Calculated properties

Task: estimate the PBE+D3 result for BaLi₄Se₂I₂ (#123).
Answer: volume 29.5 Å³ per atom

Q: What does r²SCAN give for Pd₄C (palladium carbide) (#221)?
A: The volume is 13.8 Å³ per atom.

Q: What does MACE-MPA-0 (machine-learned potential) give for SrMgB₈ (strontium magnesium boride) (#31)?
A: The volume is 10.0 Å³ per atom.

Q: What does r²SCAN give for Sc₂Ru₃Ni₃C₂ (scandium ruthenium nickel carbide) (#115)?
A: The volume is 12.4 Å³ per atom.

Task: estimate the r²SCAN result for BiGaAl₂Sb₄ (bismuth gallium aluminum antimonide) (#115).
Answer: volume 32.5 Å³ per atom

Task: estimate the GFN1-xTB (tight binding) result for In₆GaAlN₈ (indium gallium aluminum nitride) (#156) (-1.5% uniaxial deformation along [0001]).
Answer: volume 15.9 Å³ per atom

Task: estimate the rigid-ion Morse (force field) result for GeSi₂O₆ (#21) (at a pressure of 12 GPa).
Answer: volume 13.7 Å³ per atom

Task: estimate the GGA-PBE result for Pt₃Mn₃SbP₂ (#174).
Answer: volume 16.0 Å³ per atom

As measured, TmNiSb (F-43m) has a volume of 20.26 Å³/atom (diffraction).
Q: What does PET-OMat-S (machine-learned potential) give for TmNiSb (F-43m)?
A: The volume is 20.7 Å³ per atom.

Q: What does DFT-LDA give for VTiGe₂Si₂ (#22)?
A: The volume is 13.7 Å³ per atom.

As measured, unstrained BaB2ZrO6 (R3c) has a volume of 13.07 Å³/atom (diffraction).
Task: estimate the GGA-PBEsol result for BaB₂ZrO₆ (#148) (under biaxial strain of +1% in the (0001) plane).
Answer: volume 13.0 Å³ per atom

Q: What does GGA-PBEsol give for Si3CGe2 (P3m1) (+1.5% biaxial strain in the (0001) plane)?
A: The volume is 17.9 Å³ per atom.

Q: What does DFT-LDA give for CsTe2Se6 (R-3m)?
A: The volume is 33.7 Å³ per atom.

Q: What does GGA-PBE give for intermetallic Dy₁₇La₂Cr₄ (#121)?
A: The volume is 29.6 Å³ per atom.

Experimentally, unstrained Rb2S (Fm-3m) has a volume of 37.31 Å³/atom (diffraction).
Q: What does GGA-PBEsol give for antifluorite rubidium sulfide (#225) (under biaxial strain of -2% in the (001) plane)?
A: The volume is 36.6 Å³ per atom.

Measurements on unstrained AlN (P63mc) find a volume of 10.43 Å³/atom (diffraction).
Task: estimate the GGA-PBEsol result for w-aluminum nitride (+0.5% uniaxial deformation along [0001]).
Answer: volume 10.5 Å³ per atom

Q: What does GGA-PBE give for MoRe₂O₉ (molybdenum rhenium oxide) (#123)?
A: The volume is 13.5 Å³ per atom.

Task: estimate the MACE-MPA-0 (machine-learned potential) result for MnCdSeTe (#119) (remark: not the ground state).
Answer: volume 31.3 Å³ per atom

Task: estimate the GGA-PBEsol result for InAlPBi (#160) (under biaxial strain of -4.5% in the (0001) plane).
Answer: volume 26.7 Å³ per atom

Task: estimate the GGA-PBEsol result for AlFe₆PN₂ (#121).
Answer: volume 9.8 Å³ per atom

Q: What does Stillinger-Weber (force field) give for ordered Cd₀.₅Hg₀.₅S (#156)?
A: The volume is 25.0 Å³ per atom.

Q: What does rSCAN give for Li₂NbSe₂ (lithium niobium selenide) (#115) (under biaxial strain of +2.4% in the (001) plane)?
A: The volume is 21.0 Å³ per atom.

When unstrained CoIn3 (P42/mnm) is measured, the volume is 20.68 Å³/atom (diffraction).
Task: estimate the PET-OMAD-S (machine-learned potential) result for CoIn3 (P42/mnm) (-1.5% biaxial strain in the (001) plane).
Answer: volume 19.8 Å³ per atom

Task: estimate the DFT-LDA result for CdNiS₂ (cadmium nickel sulfide) (#227).
Answer: volume 15.4 Å³ per atom

When unstrained GaAs (F-43m) is measured, the volume is 22.59 Å³/atom (diffraction).
Task: estimate the PBEsol+D3(BJ) result for zinc-blende GaAs (F-43m) (-0.75% biaxial strain in the (110) plane).
Answer: volume 21.8 Å³ per atom

Q: What does r²SCAN give for intermetallic Zr₅CuSn₃ (#193) (+1.5% uniaxial deformation along [0001])?
A: The volume is 21.3 Å³ per atom.

Task: estimate the PET-OMAD-S (machine-learned potential) result for Sr₂TiSnO₆ (strontium titanium tin oxide) (#123) (at a pressure of 6 GPa).
Answer: volume 12.2 Å³ per atom

When SrSnO3 (Pnma) at ambient pressure is measured, the volume is 13.07 Å³/atom (diffraction).
Q: What does r²SCAN give for cubic strontium stannate (#221) (at a pressure of 5 GPa)?
A: The volume is 13.1 Å³ per atom.

Q: What does GGA-PBE give for intermetallic MnGa₄ (#229)?
A: The volume is 17.6 Å³ per atom.

Q: What does GFN1-xTB (tight binding) give for SnSi2 (P6/mmm) (at 3 GPa)?
A: The volume is 16.6 Å³ per atom.

Q: What does PBE+U give for Na2Ni2O3F2 (C2)?
A: The volume is 14.9 Å³ per atom.

In experiments on ThO2 (Fm-3m), the volume is 14.63 Å³/atom (diffraction).
Task: estimate the TPSS result for fluorite thorium dioxide.
Answer: volume 14.7 Å³ per atom